{"compound": "wurtzite CdTe", "expt.": "CdTe (F-43m): shear modulus = 13.9 GPa (polycrystal), Young's modulus = 37.3 GPa", "method": "optB88-vdW", "isotropic shear modulus μ (Hill approximation) [GPa]": 12.15, "VRH Young's modulus [GPa]": 32.86, "elastic constant C11 [GPa]": 54.09, "elastic constant C12 [GPa]": 30.94, "elastic constant C13 [GPa]": 25.14}
{"compound": "Pb2AlTaO6", "space_group": "#123", "method": "SevenNet-l3i5 (machine-learned potential)", "isotropic shear modulus μ (Hill approximation) [GPa]": 95.13, "VRH Young's modulus [GPa]": 240.8, "elastic constant C11 [GPa]": 313.1, "elastic constant C12 [GPa]": 104.1, "elastic constant C13 [GPa]": 112.3, "elastic constant C33 [GPa]": 259.7}
{"compound": "CdGe3C2", "space_group": "#156", "method": "PET-OMat-S (machine-learned potential)", "isotropic shear modulus μ (Hill approximation) [GPa]": 37.35, "VRH Young's modulus [GPa]": 95.91, "elastic constant C11 [GPa]": 104.2, "elastic constant C12 [GPa]": 44.06, "elastic constant C13 [GPa]": 46.97, "elastic constant C33 [GPa]": 213.5}
{"compound": "Pd3Ga", "space_group": "Pm-3m", "method": "PET-MAD-S 1.6 (machine-learned potential)", "isotropic shear modulus μ (Hill approximation) [GPa]": 50.12, "VRH Young's modulus [GPa]": 136.1, "elastic constant C11 [GPa]": 194.4, "elastic constant C12 [GPa]": 142.2, "elastic constant C44 [GPa]": 77.40, "Hill-averaged Poisson ratio": 0.358}
{"compound": "Co6BSn2", "space_group": "#189", "method": "PET-OMat-S (machine-learned potential)", "isotropic shear modulus μ (Hill approximation) [GPa]": 40.23, "VRH Young's modulus [GPa]": 110.4, "elastic constant C11 [GPa]": 192.1, "elastic constant C12 [GPa]": 144.0, "elastic constant C13 [GPa]": 105.8, "elastic constant C33 [GPa]": 201.2}
{"compound": "ScAlO3", "space_group": "P21/m", "expt.": "ScAlO3 (Pnma): longitudinal speed of sound = 9.25 km/s (polycrystal, bulk density 4.15 g/cm3), transverse speed of sound = 4.86 km/s (polycrystal, bulk density 4.15 g/cm3); ScAlO3 (perovskite, Pnma): shear modulus = 140 GPa (isotropic aggregate)", "method": "GGA-PBEsol", "isotropic shear modulus μ (Hill approximation) [GPa]": 72.77, "VRH Young's modulus [GPa]": 188.6, "Hill-averaged Poisson ratio": 0.296, "speed of sound (longitudinal, polycrystalline) [km s⁻¹]": 8.627, "S-wave velocity of the polycrystalline material [km s⁻¹]": 4.644}
{"compound": "Cu2TeBr6", "space_group": "#148", "method": "r2SCAN+D3(BJ)", "isotropic shear modulus μ (Hill approximation) [GPa]": 8.70, "VRH Young's modulus [GPa]": 22.52, "elastic constant C11 [GPa]": 41.18, "elastic constant C12 [GPa]": 16.97, "elastic constant C13 [GPa]": 8.14}
{"compound": "Ta5Cr", "space_group": "#164", "method": "MACE-MPA-0 (machine-learned potential)", "isotropic shear modulus μ (Hill approximation) [GPa]": 49.19, "VRH Young's modulus [GPa]": 136.8, "elastic constant C11 [GPa]": 271.5, "elastic constant C12 [GPa]": 184.3, "elastic constant C13 [GPa]": 173.5, "elastic constant C33 [GPa]": 273.4}
{"compound": "LiRa2ReO6", "space_group": "#225", "method": "PET-MAD-S 1.6 (machine-learned potential)", "isotropic shear modulus μ (Hill approximation) [GPa]": 60.22, "VRH Young's modulus [GPa]": 131.7, "elastic constant C11 [GPa]": 114.7, "elastic constant C12 [GPa]": 23.54, "elastic constant C44 [GPa]": 72.55, "Hill-averaged Poisson ratio": 0.093}
{"compound": "HfBi2Sb", "space_group": "#36", "method": "MACE-MPA-0 (machine-learned potential)", "isotropic shear modulus μ (Hill approximation) [GPa]": 25.73, "VRH Young's modulus [GPa]": 68.95, "Hill-averaged Poisson ratio": 0.340, "speed of sound (longitudinal, polycrystalline) [km s⁻¹]": 3.083, "S-wave velocity of the polycrystalline material [km s⁻¹]": 1.519, "Debye temperature from elastic wave velocities [K]": 169.8}
{"compound": "PdGe", "space_group": "#63", "expt.": "PdGe (orthorhombic MnP-type, Pnma): Debye temperature = 299 K (ceramic, calorimetric, low-temperature specific heat fit below 6 K)", "method": "PET-MAD-S 1.6 (machine-learned potential)", "isotropic shear modulus μ (Hill approximation) [GPa]": 38.36, "VRH Young's modulus [GPa]": 103.7, "Hill-averaged Poisson ratio": 0.352, "speed of sound (longitudinal, polycrystalline) [km s⁻¹]": 4.377, "S-wave velocity of the polycrystalline material [km s⁻¹]": 2.092, "Debye temperature from elastic wave velocities [K]": 272.6}
{"compound": "TiPdZn6", "space_group": "#12", "method": "PET-OMAD-S (machine-learned potential)", "isotropic shear modulus μ (Hill approximation) [GPa]": 41.38, "VRH Young's modulus [GPa]": 110.9, "Hill-averaged Poisson ratio": 0.340, "speed of sound (longitudinal, polycrystalline) [km s⁻¹]": 4.593, "S-wave velocity of the polycrystalline material [km s⁻¹]": 2.264, "Debye temperature from elastic wave velocities [K]": 313.6}
{"compound": "Pt3Co7", "space_group": "#38", "method": "EAM (force field)", "isotropic shear modulus μ (Hill approximation) [GPa]": 57.78, "VRH Young's modulus [GPa]": 158.1, "Hill-averaged Poisson ratio": 0.368, "speed of sound (longitudinal, polycrystalline) [km s⁻¹]": 4.497, "S-wave velocity of the polycrystalline material [km s⁻¹]": 2.056, "Debye temperature from elastic wave velocities [K]": 300.3}
{"compound": "K2ZnSnSe4", "space_group": "I-42m", "method": "SevenNet-0 (machine-learned potential)", "isotropic shear modulus μ (Hill approximation) [GPa]": 7.41, "VRH Young's modulus [GPa]": 19.52, "elastic constant C11 [GPa]": 25.92, "elastic constant C12 [GPa]": 12.80, "elastic constant C13 [GPa]": 8.17, "elastic constant C33 [GPa]": 53.80}
{"compound": "Ru3Ir2Ni2", "space_group": "#166", "method": "MACE-MPA-0 (machine-learned potential)", "isotropic shear modulus μ (Hill approximation) [GPa]": 151.0, "VRH Young's modulus [GPa]": 384.2, "elastic constant C11 [GPa]": 563.9, "elastic constant C12 [GPa]": 212.2, "elastic constant C13 [GPa]": 143.5, "elastic constant C33 [GPa]": 440.7}
{"compound": "Sc2InTe", "space_group": "#160", "method": "PET-OMAD-S (machine-learned potential)", "isotropic shear modulus μ (Hill approximation) [GPa]": 30.34, "VRH Young's modulus [GPa]": 78.57, "elastic constant C11 [GPa]": 89.13, "elastic constant C12 [GPa]": 42.23, "elastic constant C13 [GPa]": 50.36, "elastic constant C33 [GPa]": 118.7}
{"compound": "RuH3", "space_group": "#221", "method": "MACE-MPA-0 (machine-learned potential)", "isotropic shear modulus μ (Hill approximation) [GPa]": 83.94, "VRH Young's modulus [GPa]": 220.7, "elastic constant C11 [GPa]": 438.2, "elastic constant C12 [GPa]": 78.24, "elastic constant C44 [GPa]": 47.53, "Hill-averaged Poisson ratio": 0.315}
{"compound": "Cs2Ca2PAs", "space_group": "#99", "system": "with the lattice vectors of Cs2Sr2PAs", "method": "r²SCAN", "isotropic shear modulus μ (Hill approximation) [GPa]": 9.41, "VRH Young's modulus [GPa]": 22.86, "elastic constant C11 [GPa]": 36.28, "elastic constant C12 [GPa]": -0.60, "elastic constant C13 [GPa]": 7.20}
{"compound": "La3Zn4Si2", "space_group": "#189", "method": "PET-OMAD-S (machine-learned potential)", "isotropic shear modulus μ (Hill approximation) [GPa]": 34.92, "VRH Young's modulus [GPa]": 89.77, "elastic constant C11 [GPa]": 96.10, "elastic constant C12 [GPa]": 44.31, "elastic constant C13 [GPa]": 57.60, "elastic constant C33 [GPa]": 128.0}
{"compound": "InGa3P2As2", "space_group": "#160", "system": "at a pressure of 8 GPa", "method": "r²SCAN", "isotropic shear modulus μ (Hill approximation) [GPa]": 45.73, "VRH Young's modulus [GPa]": 120.1, "elastic constant C11 [GPa]": 175.3, "elastic constant C12 [GPa]": 74.85, "elastic constant C13 [GPa]": 65.88}
{"compound": "SnFBr", "space_group": "#11", "method": "rVV10", "isotropic shear modulus μ (Hill approximation) [GPa]": 7.42, "VRH Young's modulus [GPa]": 19.88, "Hill-averaged Poisson ratio": 0.339}
{"compound": "RbMgCrF6", "space_group": "#149", "method": "PET-OMat-S (machine-learned potential)", "isotropic shear modulus μ (Hill approximation) [GPa]": 16.00, "VRH Young's modulus [GPa]": 41.65, "elastic constant C11 [GPa]": 75.13, "elastic constant C12 [GPa]": 34.09, "elastic constant C13 [GPa]": 19.05, "elastic constant C33 [GPa]": 40.95}
{"compound": "Pd3Co3Ni", "space_group": "#107", "method": "EAM (force field)", "isotropic shear modulus μ (Hill approximation) [GPa]": 57.10, "VRH Young's modulus [GPa]": 154.7, "Hill-averaged Poisson ratio": 0.354, "speed of sound (longitudinal, polycrystalline) [km s⁻¹]": 4.970, "S-wave velocity of the polycrystalline material [km s⁻¹]": 2.360, "Debye temperature from elastic wave velocities [K]": 337.6}
{"compound": "InSeBr", "space_group": "#186", "method": "r2SCAN+D3(BJ)", "remark": "doubtful: the cell is unstable against strain in DFT", "isotropic shear modulus μ (Hill approximation) [GPa]": 9.23, "VRH Young's modulus [GPa]": 24.63, "elastic constant C11 [GPa]": 61.21, "elastic constant C12 [GPa]": 40.91, "elastic constant C13 [GPa]": 9.09, "elastic constant C33 [GPa]": 23.84}
{"compound": "Y3CuO", "space_group": "P4/mbm", "method": "MACE-MPA-0 (machine-learned potential)", "isotropic shear modulus μ (Hill approximation) [GPa]": 44.62, "VRH Young's modulus [GPa]": 112.0, "elastic constant C11 [GPa]": 128.1, "elastic constant C12 [GPa]": 43.09, "elastic constant C13 [GPa]": 52.49, "elastic constant C33 [GPa]": 135.8}
{"compound": "HfCuSi2", "space_group": "#129", "method": "HISS", "isotropic shear modulus μ (Hill approximation) [GPa]": 95.25, "VRH Young's modulus [GPa]": 234.9, "elastic constant C11 [GPa]": 245.7, "elastic constant C12 [GPa]": 118.0, "elastic constant C13 [GPa]": 101.0, "elastic constant C33 [GPa]": 199.1}
{"compound": "NaSrCoH6", "space_group": "F-43m", "method": "MACE-MPA-0 (machine-learned potential)", "isotropic shear modulus μ (Hill approximation) [GPa]": 22.86, "VRH Young's modulus [GPa]": 58.33, "elastic constant C11 [GPa]": 70.33, "elastic constant C12 [GPa]": 29.87, "elastic constant C44 [GPa]": 24.81, "Hill-averaged Poisson ratio": 0.276}
{"compound": "B7NP6", "space_group": "#160", "method": "MACE-MPA-0 (machine-learned potential)", "isotropic shear modulus μ (Hill approximation) [GPa]": 83.16, "VRH Young's modulus [GPa]": 213.7, "elastic constant C11 [GPa]": 289.9, "elastic constant C12 [GPa]": 129.9, "elastic constant C13 [GPa]": 71.65, "elastic constant C33 [GPa]": 364.0}
{"compound": "Mg2InN", "space_group": "#166", "method": "PET-OMat-S (machine-learned potential)", "isotropic shear modulus μ (Hill approximation) [GPa]": 30.20, "VRH Young's modulus [GPa]": 78.01, "elastic constant C11 [GPa]": 173.2, "elastic constant C12 [GPa]": 61.82, "elastic constant C13 [GPa]": 1.80, "elastic constant C33 [GPa]": 115.0}
{"compound": "AuBiTe", "space_group": "#15", "method": "GGA-PBEsol", "remark": "doubtful: it relaxed to a cell whose proportions differ from the given one's by over 8%", "isotropic shear modulus μ (Hill approximation) [GPa]": 16.19, "VRH Young's modulus [GPa]": 42.84, "Hill-averaged Poisson ratio": 0.323, "speed of sound (longitudinal, polycrystalline) [km s⁻¹]": 2.383, "S-wave velocity of the polycrystalline material [km s⁻¹]": 1.219, "Debye temperature from elastic wave velocities [K]": 135.3}
{"compound": "VRuCoAl", "space_group": "#99", "method": "PET-OMat-S (machine-learned potential)", "isotropic shear modulus μ (Hill approximation) [GPa]": 99.40, "VRH Young's modulus [GPa]": 255.6, "elastic constant C11 [GPa]": 317.4, "elastic constant C12 [GPa]": 136.7, "elastic constant C13 [GPa]": 145.1, "elastic constant C33 [GPa]": 298.3}
{"compound": "MnCoPd2", "space_group": "#12", "method": "PET-OMat-S (machine-learned potential)", "isotropic shear modulus μ (Hill approximation) [GPa]": 58.98, "VRH Young's modulus [GPa]": 155.0, "Hill-averaged Poisson ratio": 0.314, "speed of sound (longitudinal, polycrystalline) [km s⁻¹]": 4.750, "S-wave velocity of the polycrystalline material [km s⁻¹]": 2.472, "Debye temperature from elastic wave velocities [K]": 341.3}